{"formula": "Ca2ZrSnS6", "sg": "P21/c", "case": "(001) biaxial strain, ε = +1.6%", "xc": "DFT (r2SCAN)", "longest Zr–X distance (X = first-shell neighbor) [angstrom]": 2.590, "strain perpendicular to the (001) plane [%]": -1.135}
{"formula": "TaMo2S4", "sg": "C2/m", "xc": "DFT (r2SCAN)", "formation energy [eV/atom]": -0.8}
{"formula": "BaTiO3", "sg": "Amm2", "xc": "PET-OMat-S (machine-learned potential)", "volume per atom [Å3/atom]": 14, "lab value": "volume = 12.87 Å³/atom (diffraction)"}
{"formula": "AuAgCl6", "sg": "P312", "case": "P = 1 GPa", "xc": "DFT (r2SCAN)", "volume per atom [Å3/atom]": 23}